First-principles data

At the GGA-PBEsol level, Lu substituting for Mg (4-fold site) in Mg2SiO4 (Cmc21) (1 in 12) shows a substitution energy of 1.34 eV. At the r²SCAN level, orthorhombic In₃As₂P (Cmc2₁) shows a volume of 27.5 Å³ per atom. According to rev-vdW-DF2, trigonal Sn₂S₃Se (P3m1) has a calculated widest gap near the Fermi level of 0.530 eV and a calculated gap between filled and empty levels of 0.530 eV. At the HISS level, the (010) surface of Cu2HgIn2S5 (Cm) (3.9 Å film) shows an electron affinity of 3.73 eV. According to DFT-LDA, trigonal GaCuLa (P31m) has a density of states within about 0.4 eV of the Fermi level of 0.613 states/eV per atom. At the r2SCAN+SOC level, InAl2PSb2 (P3m1) shows a density of states within about 0.2 eV of the Fermi level of 0.018 states/eV per atom. At the GGA-PBEsol level, monoclinic Ag₇Pd₅(100) surface (C2/m) (19.3 Å slab) shows a density of states within about 0.2 eV of the Fermi level of 0.412 states/eV per atom. According to r2SCAN+D3(BJ), a sheet of monoclinic Sn₅S₂Se₈ (C2/m) (1L) has an ionization potential of 6.37 eV. At the GGA-PBEsol level, monoclinic ZrCu₂Na₂S₄ (C2/m) shows a formation energy of -1.09 eV per atom. At the HSE level, orthorhombic ZnBaO₂(100) surface (Pna2₁) (12.6 Å slab) shows a mean distance to the nearest neighbour of 2.058 Å, a distance between the film's outermost nuclei of 12.27 Å and a shortest distance between two atoms of 1.876 Å. According to HSE, orthorhombic YbNi (Pnma) (remark: doubtful: it includes the strain energy of another functional's geometry) has a formation energy of -0.05 eV per atom. Experimentally, it has a formation enthalpy of -56 kJ/mol (direct reaction calorimetry). According to GGA-PBEsol, neutral Ru on the La site (Ru_La) (site 3 of 3) in orthorhombic SnRu₂La₅ (Fmmm) (32 atoms per supercell, pure elements as reference) has a formation energy of 2.43 eV.